Measurements on unstrained LaFe4P12 (Im-3) find a band gap of 0 eV (a metal, no gap). According to r2SCAN+rVV10, LaFe4P12 in Im-3 (+2.25% biaxial strain in the (001) plane) has a calculated bandgap of 0.00 eV.
According to GGA-PBE, tetragonal Y2CuO4 in I4/mmm (at 4 GPa) (remark: doubtful) has a mean density of states in a window of roughly ±0.2 eV centred on E_F of 0.096 states/eV per atom.
At the GGA-PBEsol level, orthorhombic TaV2NbSi4 in Pmmm shows a mean atomic volume of 14.1 Å³ per atom.
At the PET-OMAD-S (machine-learned potential) level, orthorhombic Pd2GeSi in Pmn21 ((010)-plane biaxial strain: -2%) shows a total energy per atom referenced to zero strain of 6.792 meV per atom and an average in-plane normal stress (+ tensile, − compressive) of -3.713 GPa.
In the lab, WSe2 (monolayer, P63/mmc) shows a hole mass of 0.45 m_e (monolayer, temperature dependence of Shubnikov-de Haas oscillation amplitude). At the GGA-PBEsol level, 2H-tungsten(IV) selenide ((0001)-plane biaxial strain: -1%) shows a reciprocal of the direction-averaged inverse hole effective mass of 0.893 m₀.
According to r²SCAN, LuYZrTa in Pmm2 (at 4 GPa) has a mean density of states in a window of roughly ±0.2 eV centred on E_F of 0.885 states/eV per atom and a mean Fermi velocity ⟨v_F⟩ of 2.733 10⁵ m/s.
At the PW91 level, trigonal Pd2AlSi2 in P-3m1 shows a mean atomic volume of 16.0 Å³ per atom.
According to HSE06@PBE, tetragonal TaNbO5 in I4mm has a calculated bandgap of 3.14 eV.
According to LDA, antifluorite Be2Si has a mean atomic volume of 11.8 Å³ per atom.
According to GGA-PBE, tetragonal Ga2AlAs3 in I-4m2 ((001)-plane biaxial strain: +2%) has a total energy per atom referenced to zero strain of 5.833 meV per atom and an average in-plane normal stress (+ tensile, − compressive) of 1.984 GPa.
According to r²SCAN, monoclinic MgCdZn2O4 in Pm has a reciprocal of the direction-averaged inverse hole effective mass of 0.724 m₀.
At the MACE-MPA-0 (machine-learned potential) level, tetragonal In3SbS4 in I-42m (remark: doubtful: it relaxed to a cell whose proportions differ from the given one's by over 8%; without LO-TO splitting) shows a highest-frequency Γ mode without LO–TO splitting of 265 cm⁻¹.